Cl3KNi (Pm-3m, #221) (in the KHgCl3 lattice) was studied in HSE03, where its largest local magnetic moment (spin contribution) equals 1.782 μ_B.

BrCe2ClSe2 (P-4m2, #115) was studied in OFR2, where its volume equals 24.7 A^3/atom.

Within MACE-MPA-0 (machine-learned potential), CoIrZr2 (R-3m, #166) (shear strain of +1.5% between the [110] and [001] directions) is found to have a strain energy Es of 0.525 meV atom⁻¹ and a tangential stress of 0.644 GPa.

Cu5PtTaTi (Pmm2, #25) (-3.6% biaxial strain parallel to (001), zero out-of-plane strain) was studied in HISS, where its average DOS within approximately ±0.2 eV of the Fermi level equals 0.442 states/eV per atom.

CdHgMg2Te4 (I-4, #82) (+1.5% biaxial strain parallel to (001)) was studied in WC, where its hole effective mass (harmonic mean over directions) equals 0.257 m_e.

Within r2SCAN+rVV10, Cr2N (I4_1/amd, #141) is found to have an average DOS within approximately ±0.2 eV of the Fermi level of 0.968 states/eV per atom and an energy difference ΔE with respect to the P-31m phase of 64.77 meV atom⁻¹.

AlInSe8W2 (Cm, #8) was studied in LAK, where its calculated band-gap energy equals 0.00 eV.

In experiments on unstrained CoSn2 (I4/mcm), the volume is 18.42 Å³/atom (diffraction). CoSn2 (I4/mcm) (+3% uniaxial strain along [100]) was studied in DFT-r2SCAN, where its volume equals 18.4 A^3/atom.

As measured, CdO (Fm-3m) has a volume of 12.95 Å³/atom (diffraction). CdO (Fm-3m, #225) was studied in optPBE-vdW, where its volume equals 13.7 A^3/atom.

Within DFT-PBEsol, Mg2GdAg (I4/mmm) is found to have a transverse elastic wave velocity in the polycrystal of 1.869 km s⁻¹ and a Debye temperature ΘD from the average sound velocity of 224.6 K.

In the lab, HgSe (F-43m) at ambient pressure shows a volume of 28.07 Å³/atom (diffraction). rocksalt HgSe (at 1.5 GPa) was studied in DFT-PBEsol, where its volume equals 22.5 A^3/atom.

Ag2Cu2EuGe4La (C222, #21) was studied in SevenNet-0 (machine-learned potential), where its bulk modulus B0 equals 77 GPa.

Within r2SCAN+SOC, PbTh (R-3m, #166) (remark: doubtful) is found to have an average DOS within approximately ±0.2 eV of the Fermi level of 0.713 states/eV per atom and an avg. Fermi velocity vF of 4.937 10⁵ m/s.

Within r2SCAN-L, As4In5Sb (I4/mmm, #139) (at 2 GPa) is found to have a calculated band-gap energy of 0.00 eV.

Within PBEsol+SOC, Gd2O2Te (I4/mmm) is found to have a largest local magnetic moment (spin contribution) of 6.730 μ_B and a highest atom-resolved orbital moment mL in absolute value of 0.027 μ_B.

Cd7SSe4Te2 (R-3m, #166) was studied in MACE-MPA-0 (machine-learned potential) (remark: without LO-TO splitting), where its highest Γ-point phonon frequency equals 201 1/cm.

Within HISS, CoMnNi2Pd2 (P2/m, #10) (uniaxially strained by +1.5% along [010]) (remark: doubtful: it relaxed to a cell whose proportions differ from the given one's by over 8%) is found to have a net spin moment of 1.52 μB per atom.

Se2Te (C2, #5) was studied in DFT (LDA) (remark: doubtful: it relaxed to a cell whose proportions differ from the given one's by over 8%), where its GH equals 28.80 GPa, its VRH Young's modulus equals 73.17 GPa and its νH equals 0.270.

Within PET-OMat-S (machine-learned potential), Sc4PSeS2 (P2/m) (remark: without LO-TO splitting) is found to have a highest Γ-point phonon frequency of 346 1/cm.

Within MACE-MPA-0 (machine-learned potential), GeSc2Te (P-3m1, #164) is found to have a GH of 31.25 GPa, a VRH Young's modulus of 80.27 GPa, a highest zone-center phonon frequency of the computed cell of 219.6 1/cm, an energy relative to the P63/mmc ordering of 133.9 meV atom⁻¹, a νH of 0.284 and a polycrystalline longitudinal sound velocity of 4.508 km s⁻¹.

Cr3Fe3Ge2 (R32, #155) was studied in PET-OMat-S (machine-learned potential), where its GH equals 80.65 GPa, its VRH Young's modulus equals 208.6 GPa, its C11 equals 269.8 GPa, its C12 equals 112.7 GPa, its C13 equals 123.0 GPa and its C33 equals 256.2 GPa.

Within RPA@r2SCAN, CTaTi2 (P6_3/mmc, #194) (remark: doubtful: it includes the strain energy of another functional's geometry) is found to have a heat of formation of -0.41 eV/atom.

Cd5Hg2STe6 (Cm, #8) (+1.2% biaxial strain parallel to (001)) was studied in GW (G₀W₀@r2SCAN), where its calculated band-gap energy equals 0.95 eV.

Within GAM, Be2CsI5 (C2, #5) is found to have a Debye temperature ΘD from the average sound velocity of 108.7 K.

Within MVS, S5SeTiZr2 (Cm, #8) is found to have an E_onset (α = 10 μm⁻¹) of 1.512 eV, an optical reflectivity at a wavelength of 589 nm of 37.90 %, an optical constant n at 589 nm of 3.656, an extinction coefficient at 589 nm of 1.368, an optical constant n at 193 nm of 2.046 and an extinction coefficient at 193 nm of 1.731.

Co8CuHf3 (R3m, #160) was studied in DFT-r2SCAN, where its net spin moment equals 0.80 μB per atom.

Within DFT (LDA), Ir2MgN6 (Cmmm, #65) (in the MgIr2O6 lattice) is found to have an average DOS within approximately ±0.4 eV of the Fermi level of 0.583 states/eV per atom.

Within vdW-DF2, Ta2IrGe2 (P4/mbm) (remark: doubtful: it includes the strain energy of another functional's geometry) is found to have a heat of formation of 0.21 eV/atom.

Within DFT-r2SCAN, Os4Rh5 (I4/mmm) (on the lattice of Os4Pt5) is found to have a C33 of 423.9 GPa, a C44 of 193.6 GPa, a νH of 0.224, a polycrystalline longitudinal sound velocity of 5.321 km s⁻¹, a transverse elastic wave velocity in the polycrystal of 3.175 km s⁻¹ and a Debye temperature ΘD from the average sound velocity of 426.7 K.

In experiments on O2Si (P41212), the volume is 14.36 Å³/atom (301 K, diffraction). Within WC, low cristobalite (O2Si) is found to have a volume of 14.9 A^3/atom.

Mn3Ru7 (P3m1, #156) was studied in DFT-PBEsol, where its calculated band-gap energy equals 0.00 eV.

BaBe2F8Na2 (R-3m, #166) was studied in PBE0, where its calculated band-gap energy equals 9.88 eV.